Simulation summary

When unstrained GeO2 (rutile, P42/mnm) is measured, the band gap is 4.68 eV (10 K, optical absorption). At the HSE06@PBE level, rutile GeO₂ (sheared by +3.38% between the [110] and [001] axes) shows a computed smallest direct gap of 3.422 eV.
As measured, AgSbO3 (Fd-3m) has a band gap of 2.3 eV (powder, spectroscopic ellipsometry). According to DFT (r2SCAN), pyrochlore AgSbO₃ has a computed smallest direct gap of 0.948 eV.